Calculated properties

Within DFT (LDA), a 2D slab of BN [P-6m2, #187] (number of layers: 3) is found to have a calculated band-gap energy of 4.28 eV. Experiment gives BN (P-6m2) an optical gap of 5.83 eV (film, 1 layer, UV-vis absorption). A (110) slab of chalcopyrite AgGaS2 (thickness t = 12.0 Å) was studied in PBE+D3(BJ), where its calculated band-gap energy equals 1.86 eV. Experiment gives bulk AgGaS2 (I-42d) a band gap of 2.73 eV (direct). Within DFT (LDA), a (100) slab of LaAlO3 [I4/mcm, #140] (thickness t = 8.1 Å) is found to have a calculated band-gap energy of 3.66 eV. As measured, bulk LaAlO3 (perovskite, R-3c) has a band gap of 5.6 eV. Within GLLB-SC, the (10-10) surface of wurtzite GaAs [P63mc] (7.0 Å film) is found to have a calculated band-gap energy of 1.83 eV. When bulk GaAs (F-43m) is measured, the band gap is 1.35 eV (direct). Within HSE06@PBE, the (010) surface of SnGeO4 [P21/c] (4.7 Å film) is found to have a calculated band-gap energy of 3.47 eV. Within GW (G0W0@PBE), ordered In0.25Ga0.25Al0.5P [R3m, #160] is found to have a calculated band-gap energy of 1.93 eV. Within HSEsol, Au3NbSeS3 [R3m, #160] is found to have a calculated band-gap energy of 1.26 eV. A (11-20) slab of CrNiTe2 [P-3m1, #164] (thickness t = 4.0 Å) was studied in DFT (r2SCAN) (remark: doubtful), where its calculated band-gap energy equals 0.00 eV.